compound & space group & method & calculated band gap [eV] & experiment \\
\hline
ISbSe5Zr2 & C2/m & HSE & 1.07 & - \\
Ag2BiSe4Y & P3m1 & HSE & 1.14 & - \\
Hg2SiTe4 & I-42m & HSE & 0.46 & - \\
RhTaO4 & I41md & an optimally tuned hybrid with spin-orbit coupling & 2.29 & - \\
CuGeSiO5 & Imm2 & r²SCAN & 2.00 & - \\
SnCl2 & P21/c & r²SCAN & 3.37 & SnCl2 (Pnma): band gap 3.9 eV \\
Bi2EuMg2 & P-3m1 & HSE & 0.98 & band gap 0.3 eV (powder, thermal gap from Arrhenius fit of intrinsic resistivity) \\
SrCuScS3 & Cmcm & DD-r²SCANH with spin-orbit coupling & 2.06 & band gap 2.24 eV (powder, diffuse reflectance) \\
EuZr(BO3)2 & P21/m & r²SCAN & 0.25 & - \\
CsRbTe2 & P-62m & HSE & 1.29 & - \\
Tl3NbS4 & I-43m & HSE & 3.13 & band gap 2.58 eV \\
As2SSe2 & Cm & vdW-DF-cx & 0.30 & As2SSe2 (amorphous): optical gap 1.94 eV \\
K3As & P63/mmc & HSE & 0.70 & - \\
BeCdTe2 & I-42d & HSE & 2.67 & - \\
CaGeSr & Pnma & HSE & 0.87 & - \\
CdNaO2Rb & Pnma & DD-r²SCANH with spin-orbit coupling & 3.89 & - \\
K2MnS2 & Ibam & HSE & 3.64 & - \\
Fe7Ti & Im-3m & r²SCAN & 0.00 & - \\
AsBe2GaTe2 & P3m1 & r²SCAN & 1.53 & - \\
rock salt barium monoxide & - & HSE & 3.27 & band gap 3.95 eV \\
CaH3K & Pnma & r²SCAN & 3.83 & - \\
GeTeZr & P4/nmm & HSE & 0.00 & band gap 0 eV (tetragonal ZrSiS-type (PbFCl-type), metallic, no gap) \\
Al3CdP3Se & P3m1 & r²SCAN+rVV10 & 2.15 & - \\
La2ReO5 & I4/m & HSE & 2.13 & - \\
CaCl3Na3 & Pm-3m & r²SCAN+rVV10 & 0.00 & - \\
CoBeB & Pna21 & HSE & 0.00 & - \\
Cs5F11I2Zr2 & I4/mmm & HSE & 4.63 & - \\
B2NiTi2 & Immm & r²SCAN & 0.00 & - \\
BeO4Sr3 & P-43m & HSE & 1.98 & - \\
AlCs2H6In & C2/m & HSE & 1.48 & - \\
Bi5Se12Y3 & Pm & HSE & 1.42 & - \\
Cd2OS & Pmc21 & HSE & 1.30 & - \\